Computed values

hexagonal GaPd3AuNi (No. 187) by r2SCAN → V/N 14.8 A^3/atom
rhombohedral Pb2SiC (No. 160) by OFR2 → V/N 21.3 A^3/atom
tetragonal PtZrGe2 (No. 129) by LDA → V/N 16.6 A^3/atom
hexagonal AuAgCs2S2 (No. 187), P-6m2 configuration, 0% heteroatomic pairs by PBEsol → V/N 28.1 A^3/atom
TiNbMn4 (F-43m) by MACE-MPA-0 (machine-learned potential) → V/N 13.0 A^3/atom
monoclinic BiBa2SbO6 (No. 12) by SevenNet-l3i5 (machine-learned potential) → V/N 16.2 A^3/atom [experiment: volume 15.54 Å³/atom (diffraction)]
tetragonal GaInCuAgSe4 (No. 82), +1% biaxial strain parallel to (100) by PET-OMat-S (machine-learned potential) → V/N 25.7 A^3/atom
tetragonal PrSCl (No. 129) by PBEsol → V/N 21.5 A^3/atom
SiS (C2/m) by rVV10 → V/N 23.8 A^3/atom
orthorhombic AlNi3CuTi (No. 38) by EAM (force field) (remark: doubtful: it relaxed to a cell whose proportions differ from the given one's by over 8%) → V/N 13.1 A^3/atom
tetragonal NiPtFe2N (No. 123), P = 10 GPa by HSE06 → V/N 11.1 A^3/atom
rhombohedral Pb4MgS5 (No. 166), uniaxially strained by -1% along [11-20] by r2SCAN → V/N 24.7 A^3/atom
tetragonal WNb5 (No. 123) by r2SCAN → V/N 17.6 A^3/atom
cubic WSrF6 (No. 225), initial symmetry I4/m by PBEsol → V/N 20.7 A^3/atom
Pd6SbTe2 (I4mm) by HISS → V/N 18.9 A^3/atom
orthorhombic Ni4PdPtMn2 (No. 25) by MACE-MPA-0 (machine-learned potential) → V/N 12.8 A^3/atom
orthorhombic Sn2AlLiO6 (No. 25) by SevenNet-l3i5 (machine-learned potential) → V/N 12.6 A^3/atom
monoclinic In4Ag5Ni (No. 12) by HSE06 → V/N 20.9 A^3/atom
rhombohedral In3Al4AsBi6 (No. 160), uniaxially strained by -0.8% along [0001] by PBEsol → V/N 33.0 A^3/atom
CsCl-type SrTe, P = 1 GPa by PBEsol → V/N 31.6 A^3/atom
tetragonal Sc4AsSe3 (No. 139) by HSE12s+SOC → V/N 20.2 A^3/atom
trigonal SnZn2Pt3 (No. 164) by PBEsol → V/N 15.4 A^3/atom
Mg2SiS4 (P-3m1), -1% uniaxial strain along [11-20] by HSE06 → V/N 19.8 A^3/atom
Ti2NbCoSi4 (Pmmm) by LDA → V/N 13.3 A^3/atom